DFT results

Crystal	Space group	System	Theory	Remark	Result	experimental value
GaAl2As3	Imm2	-	PBE	-	lattice parameter a 4.057 angstrom; lattice parameter b 12.17 angstrom; cell parameter along the c axis 5.731 angstrom; volumetric mass density 4.091 g/cm³; mean distance to the closest neighbouring atom 2.481 angstrom	-
Au1 In1	P4/mmm	-	PBE	-	DOS within ~0.2 eV of E_F 0.296 states/eV per atom; average v_F 12.10 10⁵ m/s	-
Li1 S6 Ti3	P3̄m1	-	RPBE	doubtful: it includes the strain energy of another functional's geometry	formation energy per atom -1.23 eV/atom	-
Ge1 S1 Se1	P3m1	-	PET-OMAD-S+D3(BJ) (machine-learned potential)	without LO-TO splitting	maximum zone-center phonon frequency (no LO-TO splitting) 356 cm-1	-
Ba1 I1 P1	Cc	under biaxial strain of -2.4% in the (100) plane	PBEsol	-	strain energy E_s 1.950 meV/atom; avg. in-plane stress (+ = tension) -0.379 GPa	-
Au3 Ni1 Sn4	Pmma	-	MACE-MPA-0 (machine-learned potential)	-	min. optical phonon freq. at Γ (imag. as negative) 20.19 cm-1	-
Ge5 Si1	P3̄m1	under biaxial strain of -1% in the (0001) plane	r2SCAN	-	min. optical phonon freq. at Γ (imag. as negative) 50.09 cm-1	-
CuPt-ordered Ga₀.₅Al₀.₅As	-	pressure: 0.5 GPa	PET-OMat-S (machine-learned potential)	-	volume per atom 23.5 Å3/atom	-
Mg1 Sr1 Te4	P2₁/c	-	PBE	-	⟨d_NN⟩ (Sr site, 6-fold coordination) 3.352 angstrom	-
Ge2Si3	R-3m	+4.5% biaxial strain in the (11-20) plane, other dimensions held	PET-OMAD-S (machine-learned potential)	-	strain energy E_s 45.87 meV/atom; avg. in-plane stress (+ = tension) 7.025 GPa	-
Au3 Cu1 Sn4	P3̄m1	under biaxial strain of -2% in the (0001) plane	PET-OMat-S (machine-learned potential)	-	strain energy E_s 5.991 meV/atom; avg. in-plane stress (+ = tension) -2.032 GPa	-
As1 Ca1 Li1	P6̄2m	-	PET-OMAD-S (machine-learned potential)	-	Voigt–Reuss–Hill shear modulus 36.94 GPa; isotropic Young's modulus in the Voigt–Reuss–Hill (VRH) scheme 87.25 GPa; C11 83.19 GPa; C12 19.14 GPa; C13 25.91 GPa; C33 105.9 GPa	-
ordered Ga₀.₇₅Al₀.₂₅N	P3m1	under biaxial strain of -2.4% in the (101̄0) plane	PET-OMat-S (machine-learned potential)	-	strain energy E_s 16.14 meV/atom; avg. in-plane stress (+ = tension) -9.539 GPa	-
F3 Hg1 Pb1	R3c	-	r2SCAN	-	DOS within ~0.2 eV of E_F 0.554 states/eV per atom	-
ordered Hf₀.₂₅Ti₀.₇₅O₂	Cm	pressure: 20 GPa	PBE	-	volume per atom 11.3 Å3/atom	-
ordered Sn₀.₆₂₅Si₀.₃₇₅	P3m1	under biaxial strain of -0.75% in the (0001) plane	PBEsol	-	DOS within ~0.2 eV of E_F 0.167 states/eV per atom; strain energy E_s 1.001 meV/atom; avg. in-plane stress (+ = tension) -0.765 GPa	-
P2 Ti1 V1	Imm2	under biaxial strain of +2.4% in the (010) plane	r2SCAN	-	calculated E_g 0.00 eV	-
Au1 S2 Tl1	P6₃/mmc	-	AM05	-	DOS within ~0.2 eV of E_F 0.681 states/eV per atom	-
Al1 La2 O6 Ru1	P4/mmm	-	PBEsol	-	formation energy per atom -2.76 eV/atom	-
Be3 In1 P1 Sb2	P6̄m2	-	r2SCAN	-	volumetric mass density 4.977 g/cm³; mean distance to the closest neighbouring atom 2.386 angstrom; lattice parameter a 3.796 angstrom; cell parameter along the c axis 11.13 angstrom; ⟨d_NN⟩ (Sb site, 3-fold coordination) 2.482 angstrom	-
MoB2	P63/mmc	-	PBEsol	without LO-TO splitting	maximum zone-center phonon frequency (no LO-TO splitting) 928 cm-1	-
Ni1 O8 P2 Sn1	C2/m	-	PBE	doubtful	hole effective mass m_h* harmonically averaged over directions 7.369 mₑ	-
Hf3WTi2N6	C2/m	-	LDA	doubtful: it includes the strain energy of another functional's geometry	formation energy per atom -1.80 eV/atom	-
In3B5Sb8	P3m1	-	PBE+D3(BJ)	-	volume per atom 21.2 Å3/atom	-
Ga6 N8 Si1 Zn1	P4̄2m	shear strain of +3.6% between the [110] and [001] directions	GLLB-SC	-	CBM effective mass 0.21 mₑ	-
Sn2GeSiO8	Cmmm	-0.75% uniaxial strain along [010]	SevenNet-l3i5+D3(BJ) (machine-learned potential)	-	volume per atom 10.4 Å3/atom	-
As2 C1 Ca3 Zr1	P6̄m2	-	PBE	-	formation energy per atom -0.53 eV/atom	-
Ba1 Ni2 O8 V2	R3̄	-	PBEsol	-	hole effective mass m_h* harmonically averaged over directions 3.675 mₑ; largest atomic spin magnetic moment 1.336 μB	ordered moment = 1.55 μB (for Ni, at 8 K, by neutron diffraction, on a powder)
As1 Ga1 Lu1 P1	Pmm2	under biaxial strain of -1.6% in the (010) plane	PBEsol	-	longest Lu–neighbour distance in the first coordination sphere 2.674 angstrom; lattice strain Δd/d_0 of the (010) planes 1.557 %	-
As4 La1 Sr2 Ta1	C2/m	+0.5% strain applied along the [010] axis	PET-MAD-S 1.6 (machine-learned potential)	-	volume per atom 26.4 Å3/atom	-
Mn1 N1 Nb1	I4₁md	under biaxial strain of +2% in the (001) plane	PET-OMat-S (machine-learned potential)	-	strain energy E_s 10.80 meV/atom; avg. in-plane stress (+ = tension) 6.591 GPa	-
Cd1 S1 Se1 Zn1	P3m1	constrained to the HgZnSSe lattice	PBEsol	-	mean distance to the closest neighbouring atom 2.453 angstrom; ⟨d_NN⟩ (Cd site, 4-fold coordination) 2.572 angstrom	-